First-principles data

1. V₂GeAs₃ (space group C2/m): DFT-r2SCAN (remark: the magnetic order is undecided) max. atomic moment 0.50 μB, magnetic polarization J 0.00 T, modulus of the electron spin polarization P(EF) 0.00 %, energetic preference for ferromagnetism over the lowest-lying alternative ordering -2 meV per magnetic atom
2. cubic strontium titanate, (110) face: DFT-r2SCAN surface energy σ 1.22 J/m²
3. trirutile Al₂TeO₆: DD-RSH-CAM with spin-orbit coupling theoretical difference between the lowest direct and fundamental band gaps (E_dir − Eg) in DD-RSH-CAM 0.00 eV
4. Ba₃Rh₂O₉ (space group P6₃/mmc), (0001) face: DFT-r2SCAN ionization energy 5.50 eV
5. Ag₂GeTe₂S (space group Cmc2₁): DFT-HSE06 theoretical smallest direct gap 0.90 eV
6. Ca10NiCr9O40 (space group I-4m2): r2SCAN+U average volume per atom 13.6 Å³ per atom
7. SrBe2As2 (space group I4/mmm): DFT-HSE06 theoretical band gap 1.26 eV
8. Li₅Ga₁₁Sb₆SiSe₁₂ (space group P1): r2SCAN+rVV10 compression modulus 42 GPa
9. Mg₃CdV₄F₁₆ (space group Cmm2): r2SCAN+U ρ_calc 3.93 g/cm3, signed distance to the hull of all other phases (positive above) 18 meV per atom
10. Sc₈C₂N₃ (space group C2/m): DFT-r2SCAN ρ_calc 3.61 g/cm3, signed distance to the hull of all other phases (positive above) 23 meV per atom, cohesive energy (E_coh) 6.01 eV per atom, density of states at the Fermi level 0.31 per eV per atom
11. V₂W₈Mo₂O₃₅ (space group P1): a fit to the RPA's screening (on r2SCAN's bands) inverse screening radius 1.30 Å⁻¹
12. NaMg₃Ti₇SiO₁₆ (space group P1): r2SCAN+U ρ_calc 3.83 g/cm3, signed distance to the hull of all other phases (positive above) 39 meV per atom
13. Nb₈O (space group Fmmm), (102) face: DFT-r2SCAN WF 4.39 eV
14. Zr4GaSb (space group P-6m2), interstitial O: DFT-r2SCAN binding energy of a single interstitial O atom 3.61 eV, relaxation volume Ω_rel of an interstitial oxygen atom 8.9 Å3, change in total cell magnetisation on addition of one oxygen atom 0.00 μB
15. Cr₅Si (space group Cmmm): DFT-r2SCAN ρ_calc 6.50 g/cm3, signed distance to the hull of all other phases (positive above) 44 meV per atom, cohesive energy (E_coh) 3.75 eV per atom, density of states at the Fermi level 0.78 per eV per atom
16. LiScSiO₄ (space group Pnma): DFT-HSE06 average volume per atom 10.7 Å³ per atom [observed: volume = 10.70 Å³/atom (diffraction)]